Computed values

Task: estimate the r2SCAN result for monoclinic Sc$_2$IrGe$_2$ in C2/m.
Answer: formation energy from the elements -1.0 eV per atom

Q: What does r2SCAN give for hexagonal Ba$_3$CrSe$_5$ in P6$_3$/mcm?
A: The formation energy from the elements is -1.8 eV per atom.

Task: estimate the r2SCAN result for hexagonal PaPt$_2$Al in P6$_3$/mmc.
Answer: formation energy from the elements -1.1 eV per atom

In experiments on TlCuSe2 (I-42d), the formation enthalpy is -98 kJ/mol (at 298 K, by electromotive force measurements).
Q: What does r2SCAN give for TlCuSe2 in I-42d?
A: The formation energy from the elements is -0.3 eV per atom.

Task: estimate the r2SCAN result for monoclinic Na$_6$Ca$_3$U$_2$O$_{12}$ in C2.
Answer: formation energy from the elements -2.8 eV per atom

Q: What does r2SCAN give for tetragonal AgHg$_2$GaS$_4$ in I-42m?
A: The formation energy from the elements is -0.4 eV per atom.

Task: estimate the r2SCAN result for monoclinic Fe$_6$Ga$_2$Al in C2/m.
Answer: formation energy from the elements -0.1 eV per atom

Task: estimate the r2SCAN+rVV10 result for cubic La$_3$GeI$_3$ in I4$_1$32.
Answer: formation energy from the elements -1.5 eV per atom

Task: estimate the r2SCAN result for monoclinic uranyl divanadate in P2$_1$/c.
Answer: formation energy from the elements -2.9 eV per atom

When MnMoO4 (C2/m) is measured, the formation enthalpy is -284.8 kcal/mol (298 K, solution calorimetry).
Task: estimate the r2SCAN+U result for MnMoO4 in C2/c.
Answer: formation energy from the elements -2.0 eV per atom

Task: estimate the r2SCAN result for rhombohedral Ca$_3$FeRhO$_6$ in R-3c.
Answer: formation energy from the elements -2.4 eV per atom

Q: What does r2SCAN give for NdEuMn4Ge4 in P4/mmm?
A: The formation energy from the elements is -0.6 eV per atom.